Simulation summary

SevenNet-l3i5 (machine-learned potential) run on SrMgC2O6 (R-3), +2% biaxial strain in the (0001) plane, other dimensions held finished: strain-induced change in total energy = 6.635 meV/atom, average in-plane stress (tensile positive) = 4.254 GPa
PBEsol run on CdAlNO (Pmc2₁) finished: polycrystalline shear wave velocity = 3.066 km s⁻¹, Θ_D (elastic) = 439.4 K
HSE06 run on MgY₂Rh₂ (Immm), under an applied pressure of 1.5 GPa finished: volume per atom = 20 A^3/atom
MACE-MPA-0 (machine-learned potential) run on Y₃Lu₃Al₂O₂ (Fmmm) (remark: doubtful: the cell and its end members may not have kept one structure) finished: E_mix (ref. Y₃AlO and Lu₃AlO, both Pm3̄m) = 2.799 meV/atom
HSE06 run on cadmium germanium nitride (I4̄2d), biaxially strained by +1.6% in the (001) plane, cell otherwise fixed finished: calculated band-gap energy = 1.8 eV
HSE06+D3(BJ) run on VSSe (P63mc) finished: net spin moment = 0.3 μ_B/atom
PBEsol run on titanium monoboride (P2₁/m) finished: volume per atom = 10 A^3/atom; vs measured: TiB (Pnma): volume = 10.67 Å³/atom (diffraction)
PET-OMat-S (machine-learned potential) run on NbNiPd (I4mm) finished: formation energy = -0.3 eV/atom
PBEsol run on ZnScAlSe3Te (P1) finished: K_0 = 32 GPa
r2SCAN run on barium aluminum tantalate (Fm3̄m) (remark: without LO-TO splitting) finished: maximum zone-center phonon frequency (no LO-TO splitting) = 782 1/cm
PET-OMat-S (machine-learned potential) run on ordered In₀.₅Ga₀.₅As (R3m) finished: lowest ω_opt(Γ) (< 0 if imaginary) = 36.79 1/cm
OFR2 run on Na₂CdSnS₄ (I4̄) finished: calculated minimum vertical band gap = 2.075 eV
Hartree-Fock run on magnesium cyanamide (R3̄m), under biaxial strain of +1% in the (0001) plane finished: calculated band-gap energy = 12.5 eV
PBEsol run on TlHBr (Immm) (remark: without LO-TO splitting) finished: maximum zone-center phonon frequency (no LO-TO splitting) = 4164 1/cm
PBEsol run on BaPH (R3m) finished: lowest ω_opt(Γ) (< 0 if imaginary) = 137.2 1/cm
OFR2 run on Pd3In (Pm-3m), +0.75% biaxial strain in the (111) plane finished: D(E) averaged from about 0.2 eV below to about 0.2 eV above E_F = 0.811 states/eV per atom, mean Fermi velocity ⟨v_F⟩ = 3.534 10⁵ m/s, strain-induced change in total energy = 1.429 meV/atom, average in-plane stress (tensile positive) = 1.955 GPa